Computed values

When TaSeS in R3m is calculated with r²SCAN+rVV10, the V$_{zz}$(Ta) is -15.5 ×10²¹ V/m², the EFG asymmetry parameter η at the Ta site is 0.00, the magnitude of C$_{Q}$(Ta) is 1190 MHz, the highest ν$_{NQR}$(Ta) is 255 MHz, the V$_{zz}$(Se) is -7.15 ×10²¹ V/m² and the EFG asymmetry parameter η at the Se site is 0.00. When Li$_{2}$ZrS$_{3}$ in C2/m is calculated with DFT (r2SCAN), the E(VB) − E(VB−1) is 0.00 eV. We ran DFT (r2SCAN) on Ca$_{3}$Ga$_{3}$Ge$_{3}$O$_{14}$ in P321 and found that its mean Ca Bader volume is 12.4 Å3, its mean Ga Bader volume is 7.9 Å3, its mean Ge Bader volume is 7.5 Å3 and its mean O Bader volume is 14.4 Å3. We ran DFT (r2SCAN) on K$_{3}$LiIrO$_{4}$ in C2/c and found that its total magnetic moment per atom is 0.00 μ_B/atom. We ran DFT (r2SCAN) on Nb in Im-3m and found that its ε$_{2}$^inter(0.5 eV) is 4.0, its ε$_{2}$^inter(0.75 eV) is 4.3, its ε$_{2}$^inter(1 eV) is 6.8, its ε$_{2}$^inter(1.25 eV) is 11, its ε$_{2}$^inter(1.5 eV) is 14 and its ε$_{2}$^inter(2 eV) is 18. When SrCaTi$_{2}$N$_{4}$ in P4mm is calculated with DFT (r2SCAN), the electron density-of-states effective mass is 1.1 m_0, the effective DOS N$_{c}$ (T = 300 K) is 2.9e+19 per cm³, the energy offset of the second conduction band from the first is 1.70 eV, the m$_{h}$* is 0.58 m_0, the m$_{dh}$* is 1.4 m_0 and the effective valence band density of states (300 K) is 4e+19 per cm³. We ran DFT (r2SCAN) on VMnRuRh in F-43m and found that its 3d-projected local density of states at the Fermi level per eV per vanadium atom is 0.35, its 3d-projected local density of states at the Fermi level per eV per manganese atom is 0.11, its 4d-projected local density of states at the Fermi level per eV per ruthenium atom is 0.20 and its 4d-projected local density of states at the Fermi level per eV per rhodium atom is 0.16. When C$_{14}$H$_{10}$Hg$_{2}$S$_{2}$ in P$\bar{1}$ is calculated with r²SCAN+rVV10 shifted to the HSE06 gap, the calculated onset energy in excess of the band gap E$_{g}$ is 0.08 eV, the direct-transition absorption onset at α = 10 × 10⁴ cm⁻¹ is 2.55 eV, the direct absorption coefficient at 589 nm is 0.00 per μm and the η$_{max}$ of an ideal 0.5 μm thick solar cell (direct transitions only) is 13.0 %. We ran DFT (r2SCAN) on Li5 Rh6 U1 in Cmmm, #65 and found that its reflectivity (450 nm) is 55 %, its reflectivity (550 nm) is 58 %, its reflectivity (633 nm) is 60 % and its reflectivity (650 nm) is 60 %. When U$_{2}$(PO$_{4}$)$_{3}$ in Cc is calculated with r²SCAN+U shifted to the HSE06 gap, the refractive index at 589 nm for light polarized along b is 1.62, the index of refraction at 54° to the a-axis for a wavelength of 589 nm is 1.65 and the n(589 nm) at 19° from c is 1.70. We ran DFT (r2SCAN) on Nb$_{2}$FeAl$_{3}$ in P6$_{3}$/mmc and found that its real part of the dielectric constant at a wavelength of 633 nm is 2.9 and its absorptive part ε$_{2}$ of the complex permittivity for 633 nm light is 23. When TaIrSi in P2$_{1}$/m is calculated with DFT (r2SCAN), the mean net atomic charge of Ta from Bader analysis is 1.42 e, the mean net atomic charge of Ir from Bader analysis is -1.74 e and the mean net atomic charge of Si from Bader analysis is 0.32 e. We ran r²SCAN+U on CaTi$_{3}$O(PO$_{4}$)$_{3}$ in P2$_{1}$/m and found that its stiffness coefficient c$_{44}$ is 35.5 GPa, its stiffness coefficient c$_{55}$ is 33.4 GPa, its stiffness coefficient c$_{66}$ is 23.3 GPa, its stiffness coefficient c$_{15}$ is 2.8 GPa, its stiffness coefficient c$_{25}$ is -7.0 GPa and its stiffness coefficient c$_{35}$ is 14.8 GPa. We ran DFT (r2SCAN) on MgCu$_{3}$Au$_{4}$ in Pmma and found that its ΔH$_{f}$ is -0.19 eV per atom. We ran r²SCAN+rVV10 on Rb$_{4}$CdBr$_{6}$ in R$\bar{3}$c and found that its ratio of bulk to shear moduli (K/G) is 1.77, its speed of longitudinal sound waves is 2.73 km/s, its shear wave velocity is 1.55 km/s, its average elastic wave velocity v$_{m}$ is 1.72 km/s, its Θ$_{D}$ is 156 K and its κ$_{min}$ is 0.30 W/m-K. We ran DFT (r2SCAN) on RhIrAl$_{2}$ in P4/mmm and found that its mean Rh Bader volume is 21.0 Å3, its mean Ir Bader volume is 23.2 Å3 and its mean Al Bader volume is 4.5 Å3. When Fe$_{2}$AuAl$_{3}$ in P4/mmm is calculated with DFT (r2SCAN), the stiffness coefficient c$_{11}$ is 199 GPa, the stiffness coefficient c$_{12}$ is 94.1 GPa, the stiffness coefficient c$_{13}$ is 95.7 GPa, the stiffness coefficient c$_{33}$ is 182 GPa, the stiffness coefficient c$_{44}$ is 87.6 GPa and the stiffness coefficient c$_{66}$ is 103 GPa. When Co(CH4N2S)2(SCN)2 in P-1 is calculated with r²SCAN+rVV10, the volume is 11.8 Å³/atom. Experimentally, it has a volume of 12.28 Å³/atom (293 K, diffraction). When Rh$_{2}$InSn in P4/mmm is calculated with DFT (r2SCAN), the lightness (L*) is 76, the CIELAB a* is -2, the CIELAB yellow-blue coordinate b* is 2 and the CIELAB chroma C* is 3. When Y$_{3}$Ni$_{4}$Ge$_{4}$ in Immm is calculated with DFT (r2SCAN), the mean Y Bader volume is 15.3 Å3, the mean Ni Bader volume is 16.0 Å3 and the mean Ge Bader volume is 20.3 Å3. When Cu$_{3}$TiSe$_{4}$ in P$\bar{4}$3m is calculated with DFT (r2SCAN), the free-carrier plasma energy without interband screening is 2.16 eV, the lowest bulk plasmon energy is 0.86 eV, the width of the transparency window above the plasmon is 0.00 eV, the fraction of incident sunlight absorbed by an opaque specimen is 74 %, the T$_{vis}$ of a 10 nm film is 69 % and the interband ε$_{2}$ averaged over 800–2500 nm is 3.2. When Sc$_{2}$BiTe in R3m is calculated with r²SCAN+rVV10, the interband ε$_{2}$ averaged over 800–2500 nm is 15. When FrCuO$_{2}$ in Cmcm is calculated with DFT (r2SCAN), the V$_{zz}$(O) is -10.9 ×10²¹ V/m², the EFG asymmetry parameter η at the O site is 0.10, the magnitude of C$_{Q}$(O) is 6.76 MHz and the highest ν$_{NQR}$(O) is 2.03 MHz. We ran DFT (r2SCAN) on Fe$_{4}$CoPt$_{3}$ in I4/mmm and found that its Fe-site μ$_{spin}$ magnitude (incl. SOC) is 3.23 μB, its Co-site μ$_{spin}$ magnitude (incl. SOC) is 1.92 μB, its Pt-site μ$_{spin}$ magnitude (incl. SOC) is 0.39 μB and its net μ$_{spin}$ (SOC) is 15.43 μB per formula unit.